Calculated properties

DFT (PBE) predicts that CaCdZnS<sub>3</sub> (#156) (+1% equibiaxial strain in (0001)) (remark: without LO-TO splitting) has a top zone-centre optical mode of 324 cm-1.

GFN1-xTB (tight binding) predicts that Si<sub>3</sub>C (#160) ([0001] axis strained uniaxially by -2%) (remark: doubtful: it relaxed to a cell whose proportions differ from the given one's by over 8%; without LO-TO splitting) has a top zone-centre optical mode of 664 cm-1.

DFT (PBEsol) predicts that HTaO<sub>3</sub> (#148) (remark: without LO-TO splitting) has a top zone-centre optical mode of 1292 cm-1.

DFT (PBEsol) predicts that double perovskite Rb<sub>2</sub>AgSbCl<sub>6</sub> (remark: without LO-TO splitting) has a top zone-centre optical mode of 278 cm-1.

BLYP predicts that CdZnS2 (P3m1) (remark: without LO-TO splitting) has a top zone-centre optical mode of 312 cm-1.

PET-MAD-S 1.6 (machine-learned potential) predicts that NaAgClI (#123) (remark: without LO-TO splitting) has a top zone-centre optical mode of 189 cm-1.

MACE-MPA-0 (machine-learned potential) predicts that SrTiO3 (Pm-3m) (at 20 GPa) (remark: without LO-TO splitting) has a top zone-centre optical mode of 616 cm-1. Experimentally, SrTiO3 (cubic perovskite, Pm-3m) at ambient pressure has a highest zone-centre phonon of 546.1 cm⁻¹ (single crystal, 300 K, FTIR reflectivity).

r2SCAN meta-GGA predicts that hafnium silicon selenide (#129) (+1% equibiaxial strain in (001)) (remark: without LO-TO splitting) has a top zone-centre optical mode of 339 cm-1.

AM05 predicts that rock-salt BaS (Fm-3m) (remark: without LO-TO splitting) has a top zone-centre optical mode of 144 cm-1. In the lab, it shows a highest zone-centre phonon of 150 cm⁻¹ (infrared reflection TO mode).

DFT (PBE) predicts that wurtzite BP (P63mc) (remark: without LO-TO splitting) has a top zone-centre optical mode of 797 cm-1. Experiment gives BP (zinc blende, F-43m) a highest zone-centre phonon of 794 cm⁻¹ (300 K, Raman scattering).

PET-OMAD-S (machine-learned potential) predicts that rock-salt zirconium nitride (#225) (remark: without LO-TO splitting) has a top zone-centre optical mode of 504 cm-1.

MACE-MPA-0 (machine-learned potential) gives HfTa<sub>2</sub>WC<sub>4</sub> (#160) (remark: without LO-TO splitting) a top zone-centre optical mode of 667 cm-1.

DFT (PBEsol) gives ordered PbS<sub>0.5</sub>Se<sub>0.5</sub> (#166) (remark: without LO-TO splitting) a top zone-centre optical mode of 191 cm-1.

r2SCAN meta-GGA gives dhcp aluminum (at a pressure of 1.5 GPa) (remark: without LO-TO splitting) a top zone-centre optical mode of 359 cm-1.

r2SCAN meta-GGA predicts that δ-TiCu (#123) (+3.6% axial strain along [100] at fixed cross-section) (remark: without LO-TO splitting) has a top zone-centre optical mode of 221 cm-1.

DFT (PBEsol) gives a sheet of Sn<sub>2</sub>GeSe<sub>6</sub> (biaxially strained in plane by +6%) (remark: without LO-TO splitting) a top zone-centre optical mode of 247 cm-1.

r2SCAN+D3(BJ)-ATM gives cubic strontium chloride (remark: without LO-TO splitting) a top zone-centre optical mode of 187 cm-1.

DFT (PBEsol) predicts that Ti2MoNi (Fm-3m) (remark: without LO-TO splitting) has a top zone-centre optical mode of 270 cm-1.

rev-vdW-DF2 predicts that platinum ditelluride (#164) (remark: without LO-TO splitting) has a top zone-centre optical mode of 164 cm-1.

CHGNet 0.3.0 (machine-learned potential) gives In2S3 (R-3) (remark: without LO-TO splitting) a top zone-centre optical mode of 228 cm-1. When In2S3 (beta, I41/amd) is measured, the highest zone-centre phonon is 368 cm⁻¹ (300 K, Raman).

DFT (PBEsol) predicts that rock-salt PbSe (Fm-3m) (+2% biaxial strain in the (111) plane) (remark: without LO-TO splitting) has a top zone-centre optical mode of 59 cm-1. When unstrained PbSe (Fm-3m) is measured, the zone-centre TO phonon is 44 cm⁻¹ (300 K).

DFT (PBE) gives CoAl<sub>3</sub> (#123) (remark: without LO-TO splitting) a top zone-centre optical mode of 307 cm-1.

PET-OMat-S (machine-learned potential) predicts that TiWCu3Ni3 (Pmm2) (remark: without LO-TO splitting) has a top zone-centre optical mode of 261 cm-1.

DFT-LDA gives ScPbPBr<sub>2</sub> (#187) (at a pressure of 4.5 GPa) (remark: without LO-TO splitting) a top zone-centre optical mode of 458 cm-1.